Rh-Ni-Cu compound RhNi4Cu4 [I4/mmm], (001) face, 7.0 Å thick layer
functional: GGA-PBEsol
density of states within about 0.2 eV of the Fermi energy: 1.332 states/eV per atom
largest atomic spin magnetic moment: 0.356 Bohr magnetons

Ge6Si9Sb [P1], middle impurity pair
functional: GGA-PBEsol
remark: doubtful: the cell, or its vacuum, may be too small for this result
pair interaction energy E_int (negative values indicate attraction): 0.306 eV

La-Rh-In compound LaRh6In5 [Cmmm], (010) face, 6.8 Å thick layer
functional: HSE
remark: doubtful
density of states within about 0.2 eV of the Fermi energy: 0.538 states/eV per atom

RbC2O2 [P-1], As substituting for C, 1 in 12
functional: GGA-PBEsol
remark: doubtful: it relaxed to a cell whose proportions differ from the given one's by over 8%
ΔE_sub: 1.89 eV

ordered Hg0.875Zn0.125Te [Amm2], Te_i^× defect, cell size N_atoms = 32
functional: r²SCAN+D3(BJ)-ATM
remark: doubtful: the cell, or its vacuum, may be too small for this result
calculated energy gap between occupied and unoccupied states: 0.000 eV

GaAlBAs3 [Cm], (010) surface, 3.8 Å film
functional: GGA-PBEsol
γ_surf: 0.62 J m⁻²

LaOH [R-3m], Li_i^× defect, relative to the pure elements, supercell of 24 atoms
functional: HSE
remark: doubtful: it includes the strain energy of another functional's geometry
E_f: 0.98 eV

yttrium manganese germanide YMnGe, film, in (001) orientation,, approximately 14 Å thick, indexed in the ordered unit cell, with La on the outermost Y sites
functional: GGA-PBEsol
mean distance to the closest neighbouring atom: 2.619 angstrom
distance between the outermost atomic planes: 12.28 angstrom
substituent–host NN distance in the slab: 2.987 angstrom

InGa2BAs4 [R3m], (11-20) surface, 7.8 Å film
functional: SevenNet-l3i5 (machine-learned potential)
γ_surf: 0.22 J m⁻²

zirconium palladium antimonide Zr3Pd4Sb4 [P1], Zr_i^× defect, cell size N_atoms = 33
functional: HISS
density of states within about 0.4 eV of the Fermi energy: 0.320 states/eV per atom

Ta-V-Mn compound Ta4VMn5 [P4/mmm], (101) face, 5.9 Å thick layer
functional: PET-OMat-S (machine-learned potential)
γ_surf: 3.15 J m⁻²

Ag-Sn-Bi compound AgSnBi [I4mm], (100) face, 8.4 Å thick layer
functional: GGA-PBEsol
density of states within about 0.2 eV of the Fermi energy: 0.466 states/eV per atom

In3P2As [P-4m2], Fe_In defect (site 2 of 3), site fraction 1/24
functional: HSE
remark: doubtful: it includes the strain energy of another functional's geometry
ΔE_sub: 1.09 eV

cobalt chloride CoCl3 [C2/m], Sn_Co defect, site fraction 1/8
functional: r²SCAN+rVV10
remark: doubtful: the cells may be in different spin or electronic states, so their differences needn't come from the stated change
calculated energy gap between occupied and unoccupied states: 0.130 eV

V-Mo-Ir compound V14MoIr [P4/mmm], Va_V^× defect (site 1 of 5), cell size N_atoms = 32
functional: r²SCAN
mean outward NN displacement Δr around the defect: -0.112 angstrom
maximum atomic displacement in the host lattice: 0.117 angstrom

lanthanum iridium zinc germanide La2Ir4ZnGe3 [P-4m2], N_i^× defect, cell size N_atoms = 30
functional: r²SCAN
maximum atomic displacement in the host lattice: 0.138 angstrom

molybdenum nickel nitride Mo3Ni2N [P4132], C_i^× defect, relative to the pure elements, supercell of 24 atoms
functional: HSE
remark: doubtful: it includes the strain energy of another functional's geometry
E_f: 1.58 eV

RhAsS [Pca21], Ni_Rh defect, site fraction 1/8
functional: HSE
remark: doubtful: it includes the strain energy of another functional's geometry
ΔE_sub: 1.71 eV

Mn-Ir compound MnIr4 [I4/m]
functional: MACE-MPA-0 (machine-learned potential)
remark: not the ground state
volume: 14.1 Å3/atom

tin oxide Sn3O4 [P21/c], Fe_Sn defect (3-fold site), site fraction 1/12
functional: HSE
calculated largest spacing between adjacent energy levels near the Fermi level: 2.235 eV
calculated energy gap between occupied and unoccupied states: 2.235 eV
total spin magnetic moment of the cell: 4 Bohr magnetons
largest atomic spin magnetic moment: 3.376 Bohr magnetons
experiment: Sn3O4 (P21/c): band gap 2.46 eV (powder, nanostructure, UV-vis diffuse reflectance)

HgPF6Br, freestanding sheet
functional: DFT-LDA
remark: doubtful
ionization potential: 9.89 eV

MoPt2Si2Ge, film, in (010) orientation,, film thickness ~9 Å, plane indexed on the ordered lattice
functional: HSE
work function: 4.13 eV

rubidium potassium iodide RbK2I3 [Immm]
functional: r²SCAN
electron effective mass: 0.34 m_e

tantalum niobium germanide TaNb2Ge6 [C222]
functional: r²SCAN
density of states within about 0.4 eV of the Fermi energy: 0.325 states/eV per atom

CsK2At3 [P-3m1], (10-10) face, 18.1 Å thick layer
functional: HSE
mean distance to the closest neighbouring atom: 3.586 angstrom
slab thickness d between the centres of the outermost atoms: 16.83 angstrom
closest atom–atom distance: 3.369 angstrom

Cd2Hg2SiGeSe8 [C2]
functional: WC
harmonic mean of the directional hole effective masses: 0.201 m_e
enthalpy of mixing ΔH_mix from the I-4 end members CdHgGeSe4 and CdHgSiSe4: 0.671 meV atom⁻¹

Mg2Al2S3Te2 [P-3m1]
functional: rVV10
electron effective mass: 0.34 m_e

V-W-Mo compound V3W2Mo3 [Immm], (100) face, 4.6 Å thick layer
functional: HISS
density of states within about 0.2 eV of the Fermi energy: 0.792 states/eV per atom

Mg-Au-Ga compound Mg2AuGa2 [C2/m], Li_Au defect, site fraction 1/6
functional: r²SCAN
ΔE_sub: 0.90 eV

calcium manganese nitride Ca2MnN3 [P-1]
functional: BEEF-vdW
remark: doubtful: it includes the strain energy of another functional's geometry
heat of formation: -0.81 eV per atom

BaRh3Ge2 [Imma], Ga substituting for Ge, 1 in 12
functional: MACE-MPA-0 (machine-learned potential)
ΔE_sub: 0.08 eV

Ta-V-Mn compound TaV2Mn3 [P4/mmm], B_i^× defect, cell size N_atoms = 24
functional: GGA-PBEsol
density of states within about 0.4 eV of the Fermi energy: 0.615 states/eV per atom